Simulation summary

Fe2CoPt2Ni (P4mm), (110) surface, 5.6 Å film by r2SCAN → average nearest-neighbour interatomic distance 2.518 Å, slab thickness d between the centres of the outermost atoms 3.845 Å, minimum distance between any two atoms 2.366 Å
(10-10)-oriented HfIrIn surface (No. 189), d_slab = 8.8 Å by PBEsol → surface formation energy 1.96 J m⁻²
La2ZnPtO6 (C2/m), Al substituting for Zn, 1 in 4 by r2SCAN → cell length a 9.766 Å, b lattice parameter 5.542 Å, c-axis length 5.693 Å, mean dopant-site bond length (CN = 6) 1.924 Å, change in cell volume per atom -0.803 %
BiS₂ (bismuth disulfide) (No. 12), Te_Bi (site 1 of 2), 1/12 substitution by MS-B86bl → calculated widest band gap in the vicinity of the Fermi level 0.969 eV, calculated gap between the highest occupied and lowest unoccupied levels 0.000 eV [lab value: undoped BiS2 (C2/m): optical gap = 1.1 eV (at an unstated temperature, by UV-Vis-NIR spectroscopy)]